Compound & Space group & System & Functional & Remark & Result & expt. \\
\hline
DyLiSe$_{2}$ & R$\bar{3}$m, No. 166 & (11$\bar{2}$0) surface plane, 4.0 Å thick film & PBEsol & - & largest spin moment on one atom 4.797 μB & - \\
CoGa$_{2}$Mn & I4/mmm, No. 139 & neutral antisite Mn on the Ga sublattice, supercell size: 32 atoms & PBEsol & - & mean outward shift of the defect site's first shell of neighbours -0.018 Å; largest shift of a host atom 0.055 Å & - \\
BaFe$_{2}$Si$_{2}$ & I4/mmm, No. 139 & (101) surface plane, 11.4 Å thick film & BEEF-vdW & - & net moment 0.65 μB per atom & - \\
MnCo2Ge & Fm-3m & Al substituting for Mn, 12.5% Al & r2SCAN & - & lattice constant a 5.686 Å; mean distance from the doped site to its 8 nearest neighbours 2.450 Å; change in volume per atom 0.034 % & - \\
Hf3Ta4NbC8 & P2/m & neutral C vacancy (next to 3 Hf and 3 Ta), 32-atom cell, from the pure elements & r2SCAN & - & defect formation energy 1.49 eV & - \\
AlCaZn$_{3}$ & I4mm, No. 107 & (100) surface plane, 10.4 Å thick film & r2SCAN & - & density of states within about 0.2 eV of the Fermi level 0.453 states/eV per atom & - \\
NiSi & Pmmn & Co substituting for Si, 6.25% Co & r2SCAN & - & density of states within about 0.4 eV of the Fermi level 0.229 states/eV per atom; spin polarisation near the Fermi level -9.28 %; net spin moment of the cell 1.777 μB; largest spin moment on one atom 1.459 μB & - \\
B$_{4}$ScY & P6/mmm, No. 191 & - & r2SCAN & - & lattice constant a 3.215 Å; lattice constant c 7.409 Å & - \\
Ga$_{4}$ScZr & Imm2, No. 44 & (010) surface plane, 6.6 Å thick film & HSE12 & doubtful: it includes the strain energy of another functional's geometry & surface energy 1.62 J/m² & - \\
Cu & R-3m & (0001) surface, 12.4 Å film & LDA & - & density of states within about 0.2 eV of the Fermi level 0.321 states/eV per atom & - \\
OsRuZr$_{8}$ & P$\bar{1}$, No. 2 & - & LDA & - & density of states within about 0.4 eV of the Fermi level 1.116 states/eV per atom & - \\
GaAl6As7 & I-4m2 & neutral Al-on-As antisite (site 1 of 4), 28-atom cell, from the pure elements & PET-OMat-S (machine-learned potential) & - & defect formation energy 2.80 eV & - \\
CrS$_{4}$Se$_{2}$V$_{2}$ & P3m1, No. 156 & - & LDA & - & largest spin moment on one atom 0.787 μB & - \\
Ce$_{2}$N$_{2}$Se & P$\bar{3}$m1, No. 164 & (10$\bar{1}$1) surface plane, 6.1 Å thick film & HSE06 & - & calculated band gap 1.52 eV & - \\
Ir$_{8}$S$_{3}$Te$_{9}$ & P1, No. 1 & - & PBEsol & - & mean distance from Te to its 4 nearest neighbours 2.638 Å & - \\
Al$_{2}$Sc$_{3}$Zn & P4/mmm, No. 123 & (101) surface plane, 12.5 Å thick film & LDA & doubtful: it includes the strain energy of another functional's geometry & surface energy 1.80 J/m² & - \\
Au$_{6}$Ga$_{4}$Sr & P$\bar{6}$m2, No. 187 & In incorporated on the Ga sublattice (9-fold site), sublattice concentration 1/12 & HSE06 & - & substitution energy 0.14 eV & - \\
Ti5TaIn4 & P4/mmm & (101) surface, 11.7 Å film & r2SCAN & - & work function 3.82 eV & - \\
Ca$_{3}$Cl$_{6}$Hg$_{3}$O$_{6}$PbSn$_{2}$ & Cm, No. 8 & - & MACE-MPA-0 (machine-learned potential) & - & volume 21.3 Å³ per atom & - \\
AuCu$_{5}$Zn$_{2}$ & Pbam, No. 55 & neutral vacant Cu site (site 2 of 3), supercell size: 32 atoms, reference: pure elements & r2SCAN & - & defect formation energy 0.81 eV & - \\
Bi$_{2}$NiO$_{6}$ & P4$_{2}$/mnm, No. 136 & (001) surface plane, 14.7 Å thick film & SOGGA & - & net moment 0.07 μB per atom & - \\
Mo$_{3}$S$_{7}$TaTe & P3m1, No. 156 & neutral vacant S site (site 1 of 7), supercell size: 36 atoms & rVV10 & - & density of states within about 0.4 eV of the Fermi level 0.174 states/eV per atom & - \\
wurtzite indium arsenide & - & Nb incorporated on the In sublattice, sublattice concentration 1/18 & r2SCAN & - & lattice constant a 4.311 Å; lattice constant c 7.081 Å; mean distance from the doped site to its 4 nearest neighbours 2.562 Å; change in volume per atom 0.047 % & - \\
Y2NbIr3 & P63/mmc & Gd substituting for Y, 1 in 12 & PBEsol & - & lattice constant a 5.552 Å; lattice constant c 8.239 Å; mean distance from the doped site to its 16 nearest neighbours 3.190 Å; change in volume per atom 0.060 % & - \\
CuAu-ordered CuInS2 & P-4m2 & - & r2SCAN & - & calculated widest gap near the Fermi level 0.324 eV; calculated gap between filled and empty levels 0.324 eV & CuInS2 (I-42d): band gap 1.56 eV (powder, optical transmission) \\
Pd5SnGe & P4/mmm & neutral Sn vacancy, 28-atom cell & BEEF-vdW & - & density of states within about 0.4 eV of the Fermi level 0.388 states/eV per atom & - \\
AlAs$_{4}$BGa$_{2}$ & Cm, No. 8 & (010) surface plane, 9.6 Å thick film & r2SCAN & - & surface energy 0.67 J/m² & - \\
CdRhF6 & R-3 & neutral F vacancy, 32-atom cell & PBEsol & - & density of states within about 0.4 eV of the Fermi level 0.605 states/eV per atom; spin polarisation near the Fermi level -48.95 %; net spin moment of the cell 3 μB; largest spin moment on one atom 0.538 μB & - \\
L12 CrPt$_{3}$ & - & Cd incorporated on the Pt sublattice, sublattice concentration 1/24 & PET-OMat-S (machine-learned potential) & - & substitution energy 0.38 eV & - \\
Nb6Ru7 & R-3m & (10-11) surface, 13.1 Å film & HSE06 & - & density of states within about 0.2 eV of the Fermi level 0.669 states/eV per atom & - \\
BrTe$_{2}$Tl$_{5}$ & I4/mcm, No. 140 & neutral vacant Br site, supercell size: 32 atoms & PBEsol & doubtful & net spin moment of the cell 0.219 μB; largest spin moment on one atom 0.010 μB & - \\
Ru$_{5}$ScZr$_{4}$ & P4/mmm, No. 123 & (110) surface plane, 4.6 Å thick film & vdW-DF-cx & doubtful & density of states within about 0.2 eV of the Fermi level 0.799 states/eV per atom & - \\